NbWMo2C2 (P21), neutral H interstitial, 24-atom cell by vdW-DF-C09 → density of states within about 0.4 eV of the Fermi energy 0.488 states/eV per atom
Pb₂SeTe (Pmn2₁) by HSE06 → mean atomic volume 32.4 Å^3/atom
ThCr2Si2-type SrCo2Si2 (I4/mmm), (100) surface, 5.8 Å film by mBEEF (remark: doubtful: it includes the strain energy of another functional's geometry) → specific surface energy 1.51 J m⁻²
Ag₅BiTe₆ (C2/m), neutral tellurium self-interstitial, 36-atom supercell, referenced to the pure elements by HSE06 (remark: doubtful: it includes the strain energy of another functional's geometry) → defect formation energy 0.44 eV
C40 chromium disilicide, substitutional vanadium on the chromium site, 1 out of 9 by WC (remark: doubtful: the moment doesn't fit the electron count, so bands are partly filled on this k-mesh) → total magnetic moment per cell 0.702 Bohr magnetons, largest local magnetic moment (spin contribution) 0.156 Bohr magnetons
silver gallium ditelluride(11-20) surface (R3m), t_film = 4.4 Å by rMS-RPBEl → ionization potential (IP) 5.47 eV
Ba₆PtAs₂(0 1 0) surface (C2/m), t_film = 9.2 Å by rMS-RPBEl → work function φ 1.91 eV
Hf₂CrN₃ (Immm) by PBEsol+SOC → density of states within about 0.2 eV of the Fermi energy 0.295 states/eV per atom, largest local magnetic moment (spin contribution) 2.423 Bohr magnetons, largest magnitude of the atomic orbital moment μL 0.024 Bohr magnetons
Hf₃ZrO₈ (Pmm2), neutral zirconium self-interstitial, 24-atom supercell, referenced to the pure elements by LDA (remark: doubtful: it includes the strain energy of another functional's geometry) → defect formation energy 2.44 eV
In₃Ga₅P₇As (Pmm2) by r2SCAN → a-axis length 3.980 Å, b 3.986 Å, cell parameter along the c axis 22.72 Å
Hg₂PCl₂ (C2/m), substitutional silver on the mercury site (next to 1 Cl and 1 P), 1 out of 12 by HSE06 → calculated largest gap near EF 1.354 eV, calculated energy of the lowest unoccupied state relative to the highest occupied state 0.817 eV, total magnetic moment per cell 1 Bohr magnetons, largest local magnetic moment (spin contribution) 0.308 Bohr magnetons
CsCl-type PdIn, substitutional yttrium on the palladium site, 1 out of 16 by r2SCAN+SOC → substitution energy E_sub 1.04 eV
Sc₆Ge₂PS₃ (C2/m) by r2SCAN → density of states within about 0.4 eV of the Fermi energy 0.231 states/eV per atom
Hf₄Zr₂GaBi₂ (Amm2) by r2SCAN → mean Zr–neighbor distance (11 nearest neighbors) 3.214 Å
Mg2GeSiN4 (Pmn21), Bi substituting for Si, 1 in 4 by r2SCAN+rVV10 → total magnetic moment per cell 1 Bohr magnetons, largest local magnetic moment (spin contribution) 0.251 Bohr magnetons
CaY₈ (I4/mmm) by r2SCAN → ΔEf 0.08 eV atom⁻¹
InGa₂Al₃P₆ (P-4m2), neutral phosphorus-on-aluminum antisite (site 2 of 2), 24-atom supercell, referenced to the pure elements by PBEsol → defect formation energy 2.82 eV
Ac2SiBr2 (P-3m1), sheet, 1 layer by HISS → ionization potential (IP) 5.07 eV
Sc2BiSbTe6 (Pm), sheet, 1 layer by rev-vdW-DF2 → ΔEf -0.62 eV atom⁻¹
Pb₅Sn₂Se₇ (Immm), neutral tin-on-selenium antisite (site 4 of 4), 28 atoms per supercell by optB88-vdW (remark: doubtful) → total magnetic moment per cell 0.002 Bohr magnetons, largest local magnetic moment (spin contribution) 0.000 Bohr magnetons
La₃Pt₂NiSn₃, (10-10) film, thickness t ≈ 13 Å (ordered-cell indices), Y substitution at the outermost La sites by HISS → density of states within about 0.2 eV of the Fermi energy 0.378 states/eV per atom
SrRh₆Sb₃As (P-6m2), substitutional ruthenium on the rhodium site (11-fold site), 1 out of 18 by HSE06 → substitution energy E_sub 0.65 eV
TiMo₅Pt₂ (P-4m2), neutral hydrogen interstitial, 32-atom supercell, referenced to the pure elements by PBEsol → defect formation energy -0.06 eV
Fe₃Al₂Si₃ (P-1), substitutional tin on the silicon site (11-fold site), 16.7% Sn substitution by HSE06 → a-axis length 4.638 Å, b 6.323 Å, cell parameter along the c axis 7.532 Å, avg. dopant–NN distance (11 neighbors) 2.623 Å, lattice volume change on a per-atom basis 5.931 %
Ag₂CdGeSe₃Te (Cm) by r2SCAN → a-axis length 8.577 Å, b 8.418 Å, cell parameter along the c axis 7.443 Å
Sr₈TeSe₃H₈ (C2/m) by BEEF-vdW (remark: doubtful) → directionally averaged hole effective mass (harmonic mean) 0.810 mₑ
AgAuS2 (C2/m) by PBEsol → density of states within about 0.2 eV of the Fermi energy 0.137 states/eV per atom, G_Hill 13.83 GPa, Hill-averaged Young's modulus 37.69 GPa, Poisson's ratio (Voigt–Reuss–Hill average) 0.363, aggregate compressional wave velocity VP 2.870 km s⁻¹, isotropic aggregate VS 1.332 km s⁻¹
Ca₂Pt₄ZnSi₃ (P-4m2) by HSE06 → density of states within about 0.4 eV of the Fermi energy 0.425 states/eV per atom
Ta2VFe (P4/mmm), (110) surface, 8.7 Å film by MGGAC → net spin moment 0.49 μ_B/atom
Ba5Ta4O15 (P-3m1), Cd substituting for Ta (3-fold site), 1 in 4 by r2SCAN → calculated largest gap near EF 1.736 eV, calculated energy of the lowest unoccupied state relative to the highest occupied state 0.722 eV [experiment: undoped Ba5Ta4O15 (P-3m1): band gap 3.98 eV (powder, UV-vis diffuse reflectance)]
Na₂CdGeO₄(1 0 0) surface (I-4), t_film = 5.1 Å by PBEsol → EA 3.06 eV
CoPt₃Cu₂(1 1 0) surface (Pmm2), t_film = 8.7 Å by PBEsol → work function φ 5.40 eV